Simulation summary

r2SCAN-L run on Pt3O8 in R-3 finished: electronic DOS in a window of about ±0.4 eV centered on the Fermi energy = 0.659 states/eV per atom
WC run on PtZn3 in P4/mmm finished: electronic DOS in a window of about ±0.4 eV centered on the Fermi energy = 0.271 states/eV per atom
DFT (r2SCAN) run on MnPt in Pmma finished: electronic DOS in a window of about ±0.4 eV centered on the Fermi energy = 0.379 states/eV per atom, max. Γ phonon freq. (computed cell) = 236.8 cm⁻¹, max. atomic spin moment ms = 4.098 μ_B; vs measured: MnPt (P4/mmm): ordered moment = 4.3 μB (powder, for Mn, 295 K, neutron diffraction)
hybrid DFT (HSE06) run on Ti2TaNbCu8 in C2/m finished: electronic DOS in a window of about ±0.4 eV centered on the Fermi energy = 0.335 states/eV per atom
v2-sregTM run on ZnCP2 in C2/m finished: electronic DOS in a window of about ±0.4 eV centered on the Fermi energy = 0.364 states/eV per atom
DFT-PBEsol run on HfTiB4 in P6/mmm, 1 + 1 superlattice (remark: doubtful: the average over energy may be far from the value at the Fermi level itself, and can even change the other way) finished: electronic DOS in a window of about ±0.4 eV centered on the Fermi energy = 0.124 states/eV per atom
LDA (VWN) run on Pt6ZnGa in Cmmm finished: electronic DOS in a window of about ±0.4 eV centered on the Fermi energy = 0.935 states/eV per atom
DFT (r2SCAN) run on Ag8B3C in Pm-3m finished: electronic DOS in a window of about ±0.4 eV centered on the Fermi energy = 0.428 states/eV per atom
DFT-PBEsol run on V6Mo3Mn2Cr in Cmmm finished: electronic DOS in a window of about ±0.4 eV centered on the Fermi energy = 0.699 states/eV per atom, G_VRH = 86.37 GPa, isotropic Young's modulus in the Voigt–Reuss–Hill (VRH) scheme = 231.8 GPa, max. Γ phonon freq. (computed cell) = 341.0 cm⁻¹, mixing energy relative to V2MoCr and V2MoMn in the P4/mmm structure = -6.826 meV atom⁻¹, ν (Hill average) = 0.342
rVV10 run on NbS2 in P63/mmc finished: electronic DOS in a window of about ±0.4 eV centered on the Fermi energy = 0.624 states/eV per atom
optB88-vdW run on Mg3Hf3NiPd5 in Cmm2, at p = 4 GPa finished: electronic DOS in a window of about ±0.4 eV centered on the Fermi energy = 0.604 states/eV per atom
AM05 run on Ti6Mo2CuNi3 in I4mm finished: electronic DOS in a window of about ±0.4 eV centered on the Fermi energy = 1.121 states/eV per atom
DFT-PBEsol run on Sr2PtI in P21/m finished: electronic DOS in a window of about ±0.4 eV centered on the Fermi energy = 0.406 states/eV per atom, G_VRH = 17.31 GPa, isotropic Young's modulus in the Voigt–Reuss–Hill (VRH) scheme = 44.31 GPa, ν (Hill average) = 0.280, longitudinal wave velocity of the polycrystalline aggregate = 2.940 km s⁻¹, polycrystalline transverse sound velocity = 1.625 km s⁻¹
DFT-PBEsol run on ZrTi5N6 in P4/mmm finished: electronic DOS in a window of about ±0.4 eV centered on the Fermi energy = 0.401 states/eV per atom
hybrid DFT (HSE06) run on Hf2NbRh6Zn3 in Immm, under uniaxial strain of -2.25% in the [010] direction finished: electronic DOS in a window of about ±0.4 eV centered on the Fermi energy = 0.307 states/eV per atom, strain energy = 3.093 meV atom⁻¹, uniaxial stress (tension positive) = -3.219 GPa
r2SCAN+D3(BJ) run on ordered PdTeI1.5Br0.5 in Pm finished: electronic DOS in a window of about ±0.4 eV centered on the Fermi energy = 0.160 states/eV per atom, max. Γ phonon freq. (computed cell) = 207.2 cm⁻¹